We ran GGA-PBEsol on orthorhombic MgSiPBi in #24 and found that its formation energy per atom is -0.07 eV/atom. When orthorhombic Ga4AlAs2Sb3 in #44 is calculated with PET-OMat-S (machine-learned potential), the formation energy per atom is -0.21 eV/atom. We ran GGA-PBEsol on Na2AgRhCl6 in R3 and found that its lowest ω_opt(Γ) (< 0 if imaginary) is 38.77 1/cm. When VCoSi in P63mc is calculated with vdW-DF-cx, the average DOS within approximately ±0.2 eV of the Fermi level is 0.319 states/eV per atom. When tetragonal Hf-Al compound Hf4Al in #87 is calculated with PBEsol+SOC, the average DOS within approximately ±0.2 eV of the Fermi level is 1.214 states/eV per atom. When trigonal Ir-Ni compound Ir2Ni in #164 (-2% strain applied along the [11-20] axis) is calculated with HSE, the average DOS within approximately ±0.2 eV of the Fermi level is 0.504 states/eV per atom, the spin polarisation of the electronic states near the Fermi level is 7.88 %, the maximum atom-resolved spin moment is 1.257 μB, the elastic strain energy is 8.951 meV atom⁻¹ and the uniaxial tensile stress (negative in compression) is -11.21 GPa. When monoclinic B3PAsSb in #8 (+1.6% strain applied along the [100] axis) is calculated with r²SCAN, the calculated energy band gap is 0.73 eV. When FrLiS in Cmcm is calculated with r2SCAN+rVV10, the electron band mass is 0.31 mₑ. When tetragonal Hf-W-Cu compound Hf2WCu in #123 is calculated with AM05, the average DOS within approximately ±0.2 eV of the Fermi level is 0.907 states/eV per atom and the mean Fermi velocity ⟨v_F⟩ is 3.949 10⁵ m/s. When monoclinic tungsten arsenide WAs2 in #12 (+2.4% (010) biaxial strain) is calculated with r²SCAN, the unit-cell edge length a is 9.290 Å, the unit cell dimension b is 3.294 Å, the lattice constant c is 7.900 Å, the volumetric mass density is 10.53 g/cc, the nearest-neighbor distance averaged over all atoms is 2.574 Å and the min. As–1NN distance is 2.497 Å. Measurements on WAs2 (C2/m) find a = 9.085, b = 3.318, c = 7.69 Å (powder, X-ray diffraction, on the paper's own axes). We ran DD-r2SCANH on ZnBr2 in P-3m1 and found that its calculated energy band gap is 5.68 eV. We ran r²SCAN on trigonal lanthanum silver cadmium antimonide LaAgCdSb2 in #156 (under +3% shear between [11-20] and [1-100]) and found that its calculated direct gap E_g,dir is 0.775 eV. When tetragonal LaCuGe2Si in #107 is calculated with GGA-PBEsol (remark: without LO-TO splitting), the highest phonon wavenumber at q = 0 (without LO–TO splitting) is 332 1/cm. When orthorhombic Ni-Au-Cu-Sn compound NiAu2CuSn2 in #71 (+2.25% [001] uniaxial strain, lateral dimensions fixed) is calculated with HSE, the calculated energy band gap is 0.00 eV. When orthorhombic KAlSeTe in #24 (using the AgAlSeTe cell parameters) is calculated with r²SCAN, the calculated energy band gap is 2.54 eV. We ran GGA-PBEsol on tetragonal Ru-Ni-Rh compound RuNiRh in #107 and found that its bulk modulus B_0 is 281 GPa. We ran GGA-PBEsol on orthorhombic CsTlTiCl5Br in #44 (remark: without LO-TO splitting) and found that its highest phonon wavenumber at q = 0 (without LO–TO splitting) is 328 1/cm. When trigonal titanium molybdenum hafnium carbide TiMoHfC3 in #156 is calculated with PET-OMat-S (machine-learned potential), the volume per atom is 13.7 Å^3/atom. We ran r²SCAN on tetragonal barium magnesium germanide BaMgGe in #129 and found that its formation energy per atom is -0.64 eV/atom. We ran HSE on tetragonal Ir-Rh-Pt compound IrRh2Pt in #139 and found that its average DOS within approximately ±0.2 eV of the Fermi level is 0.851 states/eV per atom and its mean Fermi velocity ⟨v_F⟩ is 5.699 10⁵ m/s. We ran GGA-PBEsol on rhombohedral MgZn3S2Te2 in #160 and found that its formation energy per atom is -0.71 eV/atom. When tetragonal barium lutetium oxide Ba2Lu2O5 in #123 (+1.5% (001) biaxial strain) is calculated with r²SCAN, the elastic strain energy is 5.817 meV atom⁻¹ and the mean in-plane normal stress in the tension-positive convention is 3.576 GPa. When orthorhombic Ca-Cu-Au-Bi compound Ca6Cu2AuBi3 in #71 is calculated with HSE, the formation energy per atom is -0.64 eV/atom. We ran r2SCAN+D3(BJ) on trigonal W3MoS2Se6 in #156 and found that its volume per atom is 19.8 Å^3/atom.